{"formula": "Y2Hf3Os3Ir2", "sg": "P4mm", "xc": "PBE", "volume [Å³/atom]": 18}
{"formula": "LiMo3S3", "sg": "P6_3/m", "xc": "r²SCAN", "volume [Å³/atom]": 20}
{"formula": "Cs6Te2BrCl", "sg": "P-3m1", "xc": "r2SCAN+rVV10", "volume [Å³/atom]": 45}
{"formula": "CsCrP", "sg": "P2_1/m", "xc": "r2SCAN+rVV10", "volume [Å³/atom]": 36}
{"formula": "NaFeF3", "sg": "R-3", "lab value": "NaFeF3 (Cmcm): volume 11.95 Å³/atom (300 K, diffraction)", "xc": "r²SCAN", "volume [Å³/atom]": 13}
{"formula": "RbCuS2", "sg": "Cmcm", "xc": "r²SCAN", "volume [Å³/atom]": 32}
{"formula": "Ag2TiBr6", "sg": "C2/m", "xc": "rev-vdW-DF2", "volume [Å³/atom]": 28}
{"formula": "LaOsIrSi2", "sg": "P4/nmm", "xc": "r²SCAN", "volume [Å³/atom]": 18}
{"formula": "Co4Fe5Ge3O16", "sg": "Cm", "xc": "r2SCAN+U", "volume [Å³/atom]": 11}
{"formula": "LiMnAs", "sg": "P4/nmm", "lab value": "volume 18.72 Å³/atom (diffraction)", "xc": "r²SCAN", "volume [Å³/atom]": 18}
{"formula": "NaPt4B4", "sg": "I4/m", "xc": "PBE", "volume [Å³/atom]": 14}
{"formula": "Tb2SeS3", "sg": "Cc", "xc": "r²SCAN", "volume [Å³/atom]": 21}
{"formula": "TaNiSi", "sg": "Pnma", "case": "spin polarization neglected", "xc": "r²SCAN", "volume [Å³/atom]": 13}
{"formula": "LiCr2F6", "sg": "Cccm", "xc": "r2SCAN+U", "volume [Å³/atom]": 13}
{"formula": "SrCu3O4", "sg": "P4/mmm", "xc": "r2SCAN+rVV10", "volume [Å³/atom]": 13}
{"formula": "Ca2NiRhO6", "sg": "P2_1/c", "xc": "r²SCAN", "volume [Å³/atom]": 11}